Simulation summary

Within GGA-PBE, Ge3SiO8 (P2/m) is found to have a bulk modulus of 218 GPa.
rock-salt CdSe was studied in PET-OMAD-S (machine-learned potential), where its bulk modulus equals 66 GPa. In experiments on it, the bulk modulus is 74 GPa (6-coordinate, high-pressure phase).
Ag3LiH4F8 (R-3m) was studied in SevenNet-l3i5 (machine-learned potential), where its bulk modulus equals 36 GPa.
Within MACE-MPA-0 (machine-learned potential), Ti3CN2 (P-3m1) is found to have a bulk modulus of 274 GPa.
titanium indium oxide (Ti3InO6) (R3) was studied in SevenNet-0 (machine-learned potential), where its bulk modulus equals 109 GPa.
Within PET-OMAD-S (machine-learned potential), SnZn4GeSi2N8 (P1) is found to have a bulk modulus of 177 GPa.
Within PET-OMat-S+D3(BJ) (machine-learned potential), YTaBr7Cl (P1) is found to have a bulk modulus of 11 GPa.
cobalt platinum silicide (CoPtSi2) (Pmc2_1) was studied in GGA-PBE, where its bulk modulus equals 187 GPa.
Within MACE-MPA-0 (machine-learned potential), Hf3Zr3N4O6 (Cm) is found to have a bulk modulus of 176 GPa.
pyrite-type PtAs2 was studied in r²SCAN, where its bulk modulus equals 152 GPa. In experiments on it, the bulk modulus is 224 GPa (cubic pyrite, powder, synchrotron X-ray diffraction in diamond anvil cell).
PtCu4 intermetallic (R-3m) was studied in DFT-LDA, where its bulk modulus equals 211 GPa.
Within PET-OMAD-S (machine-learned potential), indium aluminum gallium phosphide (In4AlGaP6) (P1) is found to have a bulk modulus of 70 GPa.
Al3GaSb4 (P-43m) was studied in GGA-PBEsol, where its bulk modulus equals 54 GPa.
RhCo2 (P3m1) was studied in PET-OMat-S (machine-learned potential), where its bulk modulus equals 172 GPa.
diamond cubic Si (Fd-3m) was studied in DFT-LDA, where its bulk modulus equals 97 GPa. Measurements on it find a bulk modulus of 97.9 GPa (diamond, isothermal).
AlB3P4 (P-43m) was studied in GGA-PBEsol, where its bulk modulus equals 136 GPa.